Calculated properties

| Crystal | Space group | System | Method | Remark | Result | observed |
|---|---|---|---|---|---|---|
| Sc3NbPd12 | Im-3m, No. 229 | - | r²SCAN | - | density 10.05 g/cm³; energy above competing phases -11 meV/atom; cohesive energy 5.02 eV/atom; states at Fermi level 0.21 per eV per atom | - |
| Y2O2(O2) | C2/m, No. 12 | - | Boltzmann transport at a constant relaxation time (r²SCAN's bands fitted to HSE06's, with spin-orbit coupling) | - | peak power factor with electrons at 600 K for 10 fs 52.4 μW/(cm K²); peak power factor with electrons at 600 K for 10 fs along the best axis 93.3 μW/(cm K²); peak power factor with holes at 600 K for 10 fs 46.5 μW/(cm K²); peak power factor with holes at 600 K for 10 fs along the best axis 71.5 μW/(cm K²); conductivity mass with 10²¹ electrons per cm³ at 600 K 1.20 mₑ; Seebeck coefficient with 10²¹ electrons per cm³ at 600 K from the bands alone -149 μV/K | - |
| ZrNbHgC | P63mc | - | r²SCAN | - | density 9.80 g/cm³; energy above competing phases 41 meV/atom; cohesive energy 5.61 eV/atom; states at Fermi level 0.50 per eV per atom | - |
| B4C | Cm | - | Boltzmann equation in r²SCAN | - | share of the lattice thermal conductivity that is tunnelling between modes at 300 K by the Boltzmann equation in r2SCAN 0.21 %; ratio of the best direction's lattice thermal conductivity to the worst's at 300 K by the Boltzmann equation in r2SCAN 1.16; lattice thermal conductivity in its worst direction at 300 K by the Boltzmann equation in r2SCAN 144.21 W/(m K); mean width of the phonons, as a share of their frequency, at 300 K by the Boltzmann equation in r2SCAN 0.18 %; mean lattice thermal conductivity in r2SCAN at 300 K 155.0 W/(m K) | B4C (R-3m): thermal conductivity = 28 W/(m K) (ceramic, 293 K, dense) |
| Ag2MgMnO4 | P2/c, No. 13 | - | r²SCAN | - | shear modulus 47 GPa; Young's modulus 127 GPa | - |
| PrZnGa3 | I-4m2, No. 119 | - | r²SCAN | - | density 7.13 g/cm³; energy above competing phases 3 meV/atom; states at Fermi level 0.24 per eV per atom | - |
| Sc2Mo | Cmcm | - | r²SCAN, from the Fermi surface | - | mean plasma frequency 2.28 eV | - |
| MnCo2Ga4 | R-3m, No. 166 | - | r²SCAN, for the best-conducting or the mean polarisation | above a zero of ε1 at 1.47 eV that is too damped to count | energy of the lowest plasmon for the best-conducting or the mean polarisation 16.03 eV | - |
| Fe5Ga2Si(001) surface | I4/mmm, No. 139 | - | r²SCAN | - | surface energy 1.89 J/m2 | - |
| CuBe2GaTe4 | I-4 | - | HSE06 | - | computed least direct gap 1.87 eV | - |
| scheelite zirconium germanate | - | - | r²SCAN's bands fitted to HSE06's (with spin-orbit coupling) | - | band gap of the bands used, in HSE06 with spin-orbit coupling 5.82 eV | - |
| gittinsite (CaZrSi2O7) | - | - | r²SCAN+rVV10 | - | lowest optical vibration at Γ 87 cm⁻¹; highest vibration at Γ, with the longitudinal shift 1106 cm⁻¹ | - |
| BaHo2PdO5 | P4/mbm, No. 127 | - | r²SCAN | - | volume 13.7 Å³/atom | volume = 13.84 Å³/atom (diffraction) |
| MgRhBi | Pnma | - | r²SCAN+rVV10 | - | energy of formation -0.24 eV/atom | - |
| La4P3Se | Cmmm | - | r²SCAN | - | resistivity at 300 K of a square wire 8 nm wide in r2SCAN, with any correction for spin-orbit coupling 49.9 μΩ cm; Drude lifetime of the electrons at 300 K in r2SCAN, with any correction for spin-orbit coupling 19.2 fs; phonon-limited resistivity at 77 K by Ziman's formula in r2SCAN, with any correction for spin-orbit coupling 3.17 μΩ cm; plasma energy in r2SCAN, with any correction for spin-orbit coupling 3.33 eV; rise of the phonon-limited resistivity with temperature at 300 K in r2SCAN, with any correction for spin-orbit coupling 0.371 % per K; ratio of the highest to the lowest resistivity by direction 1.08 | - |
| SrGa2Sb2O7(10-14) surface | R32, No. 155 | - | r²SCAN | - | surface energy 0.80 J/m2 | - |
| orthorhombic antimony triselenide(100) surface | Pnma, No. 62 | - | r²SCAN+rVV10 | - | surface energy 0.21 J/m2 | - |
| GdAsO4 (gadolinium arsenate) | I41/amd, No. 141 | (100) face | r²SCAN | - | surface energy 0.68 J/m2 | - |
| paramelaconite (Cu4O3) | - | - | r²SCAN+U | - | computed Kane energy of the transition across the least direct gap 0.00 eV; computed height of the onset of absorption above the band gap 0.32 eV; birefringence at 589 nm 0.718; refractive index at 589 nm 2.71 | - |
| Na3NdBr6(10-14) surface | R3, No. 146 | - | r²SCAN+rVV10 | - | surface energy 0.31 J/m2 | - |
| Sm2Zr2O7 (samarium zirconate) | Fd-3m, No. 227 | - | r²SCANh | 4f moments left out | net moment 0.00 μB/atom | - |
| Y3GaS6 | Cmc21, No. 36 | - | r²SCAN, of the electrons alone, at long wavelengths | - | birefringence 0.062; refractive index 2.437 | - |
| Re2N | P63/mmc, No. 194 | gap: HSE06, wavelength: 365, period: 100, width: 30, height: 220 | Meep, on r²SCAN | - | wire-grid transmittance at 365 nm 47 % | - |
| La2ZnRhO6(111) surface | P21/c, No. 14 | - | r²SCAN | - | surface energy 1.26 J/m2 | - |